Experiment gives unstrained InP (F-43m) a volume of 25.27 Å³/atom (diffraction). According to GFN1-xTB (tight binding), ZB InP (+1% (110) biaxial strain) has an atomic volume of 27 Å3/atom.

According to DFT (r2SCAN), Al3BN4 (space group #215) (at 1.5 gigapascals) has an atomic volume of 9 Å3/atom.

At the WC level, CoFeO3 (space group #161) shows a magnetization M of 0.0 Bohr magnetons per atom.

According to hybrid DFT (HSE06), Zn2HgAsI3 (space group #6) (+0.8% (010) biaxial strain) has a lowest optical phonon frequency at Γ (imaginary shown as negative) of 24.50 1/cm.

According to SevenNet-0 (machine-learned potential), ZnBiTe (space group Pmn21) (remark: doubtful: it relaxed to a cell whose proportions differ from the given one's by over 8%) has an atomic volume of 29 Å3/atom.

According to DFT (PBEsol), Ti3N4 (space group #166) has a lowest optical phonon frequency at Γ (imaginary shown as negative) of -45.82 1/cm.

According to SG4, Mg2Pd3Si (space group R-3m) has an average DOS within approximately ±0.2 eV of the Fermi level of 0.207 states/eV per atom.

According to PET-OMAD-S (machine-learned potential), BaCaCuAg (space group #38) has a lowest optical phonon frequency at Γ (imaginary shown as negative) of 78.47 1/cm.

According to hybrid DFT (HSE06), NaAg2AlCl6 (space group #146) has an atomic volume of 23 Å3/atom.

According to DFT (r2SCAN), RbCrS2 (space group R3m) has a hole effective mass mh* harmonically averaged over directions of 2.277 m0 and a largest local magnetic moment (spin contribution) of 2.982 Bohr magnetons.

Measurements on CdS (P63mc) find a thermal conductivity of 20 W/(m K) (300 K, approximate), a thermal conductivity of 14 W/(m K) (greenockite, in the basal plane) and a thermal conductivity of 20 W/(m K) (along c, 300 K). At the PET-OMAD-S+D3(BJ) (machine-learned potential) level, wurtzite CdS (space group P63mc) shows an average lattice thermal conductivity at 300 K of 11.79 W/m-K, a κL (⊥ c, 300 K) of 11.19 W/m-K, a phonon thermal conductivity along the c-axis at 300 K of 12.97 W/m-K and an isotropic average of the lattice thermal conductivity tensor at 300 K in the absence of isotopic disorder of 12.35 W/m-K.

In the lab, unstrained KNbO3 (P4mm) shows a volume of 12.98 Å³/atom (diffraction). According to r2SCAN+D3(BJ), rhombohedral perovskite KNbO3 (-1% (11-20) biaxial strain) has an atomic volume of 13 Å3/atom.